DFT results

formula	space group	case	functional	remark	atomic volume [Å3/atom]	observed
Bi₄PO₄Cl	C2/m, monoclinic	-	PBE	-	20	-
SnSi4C5	Imm2	+0.5% biaxial strain in the (001) plane	GFN1-xTB (tight binding)	-	12	-
Zn₃Mg₄O₇	R3m, rhombohedral	-	rigid-ion Morse (force field)	-	9	-
Sn₂Cu₃Ag₃	P6̄m2, hexagonal	ε_[11̄00] = -1.2%, uniaxial	r2SCAN	-	17	-
TaGe₂Sb	R3m, rhombohedral	-	revTPSS	-	20	-
Al₁₁NiTa₄	C222, orthorhombic	(001) in-plane biaxial strain of -1%	EAM (force field)	doubtful: it relaxed to a cell whose proportions differ from the given one's by over 8%	17	-
HgMg₂S₃	P3m1, trigonal	-	MACE-MPA-0 (machine-learned potential)	-	25	-
rock-salt CsH	Fm-3m	-	r2SCAN	-	33	volume 32.40 Å³/atom (diffraction)
Ge5STe4	I4/mmm	at 2 GPa	PET-OMat-S (machine-learned potential)	-	25	-
SiO₂	I4₁/amd, tetragonal	ε_[100] = -0.8%, uniaxial	non-SCC DFTB (tight binding)	-	8	unstrained SiO2 (P3221): volume 12.55 Å³/atom (diffraction)
NiTiSi₄	Amm2, orthorhombic	-	PBEsol	-	13	-
Sc₃Y₂N₅	C2/m, monoclinic	ε_[100] = +1.5%, uniaxial	PET-OMAD-S (machine-learned potential)	-	13	-
Sc3AlN4	Cm	-	optB88-vdW	-	13	-
In3Sb	Pmm2	-	PBEsol	-	27	-
zincblende BP	-	-	PBEsol	-	12	volume 11.68 Å³/atom (diffraction)
NbTiSr₂O₆	P4/mmm, tetragonal	ε_[100] = +0.8%, uniaxial	PBE	-	13	-
NaLiV2Se4	P2/m	-	PBEsol	-	19	-
NbTa₂Si₆	C222, orthorhombic	-	PET-OMat-S (machine-learned potential)	-	15	-
Co₉NbTaTi	P4mm, tetragonal	-	MS2	-	11	-
Mo	Fm-3m	-	PBEsol	-	16	Mo (Im-3m): volume 15.58 Å³/atom (diffraction)
C₅Si₉	R3m, rhombohedral	-	PBE	-	12	-
ordered AlP₀.₅As₀.₅	R3m, rhombohedral	-	PET-OMAD-S (machine-learned potential)	-	22	-
hübnerite (WMnO₄)	-	ferromagnetic	PBE+U	-	12	WMnO4 (P2/c): volume 11.58 Å³/atom (diffraction)
BeBrCl	Ima2, orthorhombic	ε_[001] = +1%, uniaxial	r2SCAN+D3(BJ)	-	24	-
In₆P₄SbAs	Pm, monoclinic	-	GFN1-xTB (tight binding)	-	28	-
Sn₂BiKO₆	Amm2, orthorhombic	at 8 GPa	PBEsol	-	13	-
W₃NbSe₈	P6̄m2, hexagonal	-	GFN1-xTB (tight binding)	-	19	-
W7Mo	C2/m	-	PET-OMAD-S (machine-learned potential)	-	16	-
ordered In₀.₅Ga₀.₅P	P3m1, trigonal	-	PBE	-	24	-
MnCr₃NbTa	R3m, rhombohedral	-	PBE	-	14	-
NiPtGeSi	Pmn2₁, orthorhombic	ε_[001] = +0.8%, uniaxial	PBEsol	-	14	-
TiW	Pmmn	-	PET-MAD-S 1.6 (machine-learned potential)	-	16	-